First-principles data

[HSEsol] trigonal InB₂N₃ [P3m1]: calculated lowest direct bandgap = 0.631 eV
[HSE06@PBE] monoclinic ordered AlP₀.₅As₀.₅ [Pm], +0.8% axial strain in the [010] direction: calculated lowest direct bandgap = 2.046 eV
[PBE0] AlSb [F-43m], +4.5% biaxial strain in the (111) plane: calculated lowest direct bandgap = 1.993 eV; vs observed: unstrained AlSb (zincblende, F-43m): smallest direct gap = 2.22 eV (298 K, electroreflectance)
[optB88-vdW] bulk Janus 3R-MoSSe: calculated lowest direct bandgap = 1.517 eV
[HSE06] monoclinic YSc₂InN₄ [P2/m], (001) plane strained biaxially by +3.6%, remaining dimensions unchanged: calculated lowest direct bandgap = 1.833 eV
[r²SCAN] trigonal MgZn₃S₂Se₂ [P3m1], -2.25% axial strain in the [0001] direction: calculated lowest direct bandgap = 2.228 eV
[GW (G0W0@PBEsol)] trigonal lanthanum yttrium oxide (LaYO₃) [P-3m1], +1% (10-10) biaxial strain: calculated lowest direct bandgap = 5.498 eV
[PBEsol0] monoclinic SnCSi₂O₈ [C2]: calculated lowest direct bandgap = 5.447 eV
[HSEsol] monoclinic Ge₇Si₅ [C2]: calculated lowest direct bandgap = 1.128 eV
[PW91] orthorhombic lanthanum lutetium oxide, pressure: 4 GPa: calculated lowest direct bandgap = 4.180 eV; vs observed: LaLuO3 (Pnma): optical gap = 5.6 eV (at an unstated temperature, on a single crystal)
[PBEsol+D3(BJ)-ATM] tetragonal TiSi₃O₈ [P-4m2], +1% axial strain in the [001] direction: calculated lowest direct bandgap = 4.274 eV
[PBEsol] PbZn4S5 [I-4m2]: calculated lowest direct bandgap = 1.639 eV